Compound  Space group  Case  Functional  Remark  Result  experimental value
AlZr₂Ti  P4/mmm  -  PBEsol  -  cell volume per atom 19.3 Å3/atom  -
Al₄PAsSb₂  R3m  -  PBEsol  -  enthalpy of formation -0.25 eV/atom  -
Ti5NbN6  P-3m1  -  LDA  -  near-Fermi-level density of states (DOS, window half-width ≈ 0.4 eV) 0.440 states/eV per atom  -
Ir₂NiAu₂  R3̄m  -  PBEsol  without LO-TO splitting  top zone-centre optical mode 241 cm^-1  -
TaNb  Cmme  -  PET-OMat-S (machine-learned potential)  -  isotropic shear modulus μ (Hill approximation) 17.55 GPa; polycrystalline Young's modulus (Hill) 50.97 GPa; VRH Poisson's ratio 0.452; longitudinal sound velocity vl (polycrystalline) 4.013 km s⁻¹; aggregate shear-wave velocity VS 1.188 km s⁻¹; θD from the mean sound velocity 153.0 K  TaNb (alloy, Im-3m): Debye temperature 239 K (calorimetric, T³ term of normal-state heat capacity)
AlBN₂  R3m  under an applied pressure of 5 GPa  r²SCAN  -  cell volume per atom 8.0 Å3/atom  -
IrPdSi  F4̄3m  -  r²SCAN  -  a 5.634 Å; ρ 12.13 g/cm³; average nearest-neighbor distance ⟨dNN⟩ 2.440 Å  -
ScZr₄Cd  Cmmm  -  r²SCAN  doubtful: it relaxed to a cell whose proportions differ from the given one's by over 8%; without LO-TO splitting  top zone-centre optical mode 195 cm^-1  -
YScInN₃  Imm2  -  r²SCAN  -  CBM effective mass 0.42 m_0  -
LiYCl₄  C2/m  -  rVV10  -  cell volume per atom 24.8 Å3/atom  -
BI₃  P6₃/m  -  LDA  -  cell volume per atom 34.3 Å3/atom  volume 38.96 Å³/atom (diffraction)
HgZn₃Te₄  P4̄3m  -  PBEsol  -  cell volume per atom 29.4 Å3/atom  -